Calculated properties

| compound | space group | method | mean atomic volume [Å3/atom] | experiment |
|---|---|---|---|---|
| Co₁₂Zn₃InN₃ | No. 166 | DFT-r2SCAN | 10.8 | - |
| TiIrO₄ | No. 65 | DFT-r2SCAN | 10.6 | - |
| Cs₃ScTe₃ | No. 2 | r2SCAN+rVV10 | 46.9 | - |
| zinc indium selenide | No. 227 | r2SCAN+rVV10 | 24.5 | ZnIn2Se4 (I-4): volume = 26.60 Å³/atom (diffraction) |
| β-cadmium oxalate | - | r2SCAN+rVV10 | 11.4 | volume = 11.66 Å³/atom (293 K, diffraction) |
| Y₅O₄ | No. 194 | DFT-r2SCAN | 20.6 | - |
| Ag₂HgSnTe₄ | No. 121 | r2SCAN+rVV10 | 33.3 | - |
| In₂AlAs₃ | No. 36 | r2SCAN+rVV10 | 26.1 | - |
| RuIr₂Al₂Si | No. 99 | DFT-PBEsol | 13.1 | - |
| RbCd₁₇Zn₁₇InSe₃₆ | No. 1 | HSEsol | 25.4 | - |
| GaZr₄Sn₃Te₂Se₂ | No. 111 | DFT-r2SCAN | 22.6 | - |
| SrZrVGeO | No. 129 | DFT-r2SCAN | 17.1 | - |
| ScGa₃O₆ | No. 146 | PBE0 | 10.1 | - |
| InGaS₃ | No. 158 | r2SCAN+rVV10 | 22.8 | - |
| CsZr₂I₅ | No. 2 | r2SCAN+rVV10 | 38.1 | - |
| NaZr₄N₆ | No. 63 | DFT-r2SCAN | 13.3 | - |